First-principles data

Crystal, Symmetry, Case, Method, Remark, Highest-frequency Γ mode without LO–TO splitting [cm⁻¹], experiment
ZrSSe, "P3m1, No. 156", on the lattice of SnSSe, PBE+D3(BJ), without LO-TO splitting, 296, -
MgAg2SnSe4, C2/m, -, PET-OMAD-S (machine-learned potential), without LO-TO splitting, 219, -
Hg₃S₂Te, "I4̄m2, No. 119", -, r2SCAN+D3(BJ), without LO-TO splitting, 251, -
Zn₂Cd₂Se₃Te, "Pmm2, No. 25", -, DFT-PBE, without LO-TO splitting, 196, -
LiOsGe2O6, Fm-3m, -, MACE-MPA-0 (machine-learned potential), without LO-TO splitting, 768, -
ordered Na₀.₇₅Li₀.₂₅Br, "P4̄3m, No. 215", -, PET-OMAD-S (machine-learned potential), without LO-TO splitting, 282, -
Pt6SnSi2, P-62m, -, PET-OMAD-S (machine-learned potential), without LO-TO splitting, 372, -
AlAsO₄, "I4̄, No. 82", -, DFT-PBEsol, without LO-TO splitting, 949, -
hexagonal close-packed Ni, -, -1.5% biaxial strain in the (0001) plane, EAM (force field), without LO-TO splitting, 333, -
Y₂GeSnO₇, "Cm, No. 8", -, DFT-PBE, without LO-TO splitting, 842, -
MoRu₂Pt₂Al₄, "P3m1, No. 156", -, PET-OMat-S (machine-learned potential), without LO-TO splitting, 316, -
PdNiGe₂, "Pmn2₁, No. 31", -, PET-OMat-S (machine-learned potential), without LO-TO splitting, 253, -
fluorite TiO₂, "Fm3̄m, No. 225", -, vdW-DF-cx, without LO-TO splitting, 581, "TiO2 (rutile, P42/mnm): highest zone-centre phonon = 826 cm⁻¹ (Raman-active B2g mode)"
RuIrPtNi, "Pmmm, No. 47", -, SevenNet-0 (machine-learned potential), without LO-TO splitting, 193, -
α-PtO2, P-3m1, +2.4% biaxial strain in the (0001) plane, PET-MAD-S 1.6+D3(BJ) (machine-learned potential), without LO-TO splitting, 549, "unstrained PtO2 (α, P-3m1): highest zone-centre phonon = 560 cm⁻¹ (Eg, highest of Raman-active modes only, Raman scattering)"
Cd₂HgTe₃, "I4̄m2, No. 119", -, SevenNet-0 (machine-learned potential), without LO-TO splitting, 139, -
CuInS₂, "P6₃/mmc, No. 194", -, r2SCAN+D4, without LO-TO splitting, 449, CuInS2 (I-42d): highest zone-centre phonon = 328 cm⁻¹ (infrared spectroscopy)
ordered GaAs₀.₅Sb₀.₅, "P3m1, No. 156", -, PET-MAD-S 1.6 (machine-learned potential), without LO-TO splitting, 253, -
Ga2S3, -, sheet, DFT-PBE, doubtful; without LO-TO splitting, 327, -
Zn₂SO₄, "P2/c, No. 13", -, MACE-MPA-0+D3(BJ) (machine-learned potential), without LO-TO splitting, 1057, -
Cd₃In, "Pm3̄m, No. 221", -, SevenNet-0 (machine-learned potential), without LO-TO splitting, 71, -
Ba2LaTaO6, R-3, -, DFT (LDA), without LO-TO splitting, 793, -
YSc4N5, I4/m, -, DFT (r2SCAN), without LO-TO splitting, 576, -
tetragonal rutile SnO₂, -, "-3% uniaxial strain along [001], other dimensions held", rigid-ion Morse (force field), without LO-TO splitting, 889, unstrained SnO2 (P42/mnm): highest zone-centre phonon = 781 cm⁻¹ (Raman)